Computed values

PET-OMat-S+D3(BJ) (machine-learned potential) run on orthorhombic Al4AsP3 (Amm2, orthorhombic) finished: ΔHf = -0.53 eV per atom
PET-OMat-S (machine-learned potential) run on Ti2Pt2PbSi (R3m) finished: GH = 55.04 GPa, VRH Young's modulus = 145.7 GPa, elastic stiffness constant C11 = 214.0 GPa, elastic stiffness constant C12 = 102.5 GPa, elastic stiffness constant C13 = 95.88 GPa, elastic stiffness constant C33 = 223.8 GPa
DFT (r2SCAN) run on rhombohedral CrCl3 (R-3c, rhombohedral), at the lattice parameters of MoCl3 finished: net spin moment = 0.00 Bohr magnetons per atom [experiment: unstrained CrCl3 (rhombohedral low-temperature phase, R-3): saturation moment per atom 0.75 μB (in a saturating field, 2 K, magnetization)]
optB88-vdW run on rhombohedral SrClBr (R-3m, rhombohedral) (remark: without LO-TO splitting) finished: ω_max(Γ) = 179 cm^-1
HSE06+BSE run on rhombohedral BiGaF6 (R-3, rhombohedral), under biaxial strain of -1% in the (11-20) plane finished: binding energy of the lowest zero-momentum exciton = 1.285 eV, spectral position of the lowest-energy bright exciton = 5.292 eV, refractive index at 589 nm including excitonic effects = 1.712
HISS+SOC run on monoclinic BeIn2SnAs2P2 (C2, monoclinic), under an applied pressure of 3 GPa finished: lowest q = 0 optical phonon frequency ν_opt (minus sign if imaginary) = 79.26 cm^-1
r²SCAN+SOC run on tetragonal Ti3Rh5 (P4/mmm, tetragonal) finished: D(E) averaged from about 0.2 eV below to about 0.2 eV above EF = 0.810 states/eV per atom
DFT (r2SCAN) run on LuCoPO (P4/nmm), +1.5% biaxial strain in the (001) plane finished: lattice constant a = 3.828 angstrom, lattice parameter c = 7.633 angstrom, ρ = 8.338 g/cm^3, mean nearest-neighbour distance = 2.197 angstrom, minimum first-shell coordination distance d_min of P = 2.200 angstrom, longest P bond length in the first coordination shell = 2.200 angstrom
DFT (PBEsol) run on orthorhombic CsAuZnSe2 (Cmme, orthorhombic) finished: hole effective mass (harmonic mean over directions) = 0.614 m₀, GH = 9.69 GPa, VRH Young's modulus = 25.48 GPa, ν (Hill average) = 0.315, polycrystalline longitudinal elastic wave velocity vl = 2.336 km/s
DFT-LDA run on monoclinic Sc3In2AlN6 (P2/m, monoclinic) finished: ΔHf = -1.32 eV per atom
PBEsol0 run on Ga5N3As2 (R3m), +1% biaxial strain in the (10-10) plane finished: volume per atom = 15.3 Å3/atom
WC run on Hf2TiZr6Ag3 (Cmmm) (remark: doubtful: it includes the strain energy of another functional's geometry) finished: enthalpy of mixing ΔH_mix from the P4/mmm end members HfZr2Ag and TiZr2Ag = 4.912 meV/atom
hybrid DFT (HSE06) run on Ru5Cu (P-62m) finished: elastic stiffness constant C33 = 607.6 GPa, elastic stiffness constant C44 = 111.4 GPa, ν (Hill average) = 0.302, polycrystalline longitudinal elastic wave velocity vl = 6.553 km/s, transverse sound velocity vt of the polycrystalline aggregate = 3.492 km/s, θD from elastic constants = 494.1 K
DFT (PBEsol) run on monoclinic Si6CSn2Ge3 (C2, monoclinic), under biaxial strain of +1.6% in the (001) plane finished: energy relative to the unstrained structure = 5.204 meV/atom, mean biaxial stress (tension positive) = 2.502 GPa
DFT (PBEsol) run on Ta3AlC2 (P63/mmc), +1% uniaxial strain along [0001] finished: volume per atom = 13.1 Å3/atom [experiment: unstrained Ta3AlC2 (P63/mmc): volume 13.32 Å³/atom (293 K, diffraction)]
DFT (PBEsol) run on tetragonal Pb3SnTe4 (P4/mmm, tetragonal) finished: volume per atom = 32.9 Å3/atom